DFT results

HfMo3N4 in P-3m1
functional: PET-OMAD-S (machine-learned potential)
volume per atom: 10.2 Å³/atom

In2AlAsSb2 in Imm2, -4.5% biaxial strain in the (001) plane
functional: LDA
volume per atom: 28.4 Å³/atom

Ba2TiSnO6 in P4/mmm, -2.25% biaxial strain in the (110) plane
functional: PBEsol
volume per atom: 13.0 Å³/atom

SnGe3S4 in Cmmm
functional: PBEsol
volume per atom: 20.1 Å³/atom

simple cubic Sb
functional: RPBE
volume per atom: 30.8 Å³/atom
experimental value: volume = 31.55 Å³/atom (diffraction)

SnSiO4 in P2, -1.6% (100) biaxial strain
functional: PBE+D3(BJ)
volume per atom: 13.5 Å³/atom

Mn2SbNbO6 in Cmcm
functional: PBE+U
volume per atom: 16.0 Å³/atom

In5Sb3Bi2 in R3m
functional: PBE
volume per atom: 38.0 Å³/atom

ZnGeN2 in R3m
functional: PBE
volume per atom: 12.1 Å³/atom
experimental value: ZnGeN2 (Pna21): volume = 11.40 Å³/atom (diffraction)

Pb3SSe2 in P-3m1
functional: PBE
volume per atom: 29.1 Å³/atom

Y2Mn2AlSb in Amm2
functional: r2SCAN
remark: doubtful
volume per atom: 22.4 Å³/atom

VPt2Se6 in C2/m, -4.5% (001) biaxial strain
functional: PBE+D3(BJ)
volume per atom: 19.4 Å³/atom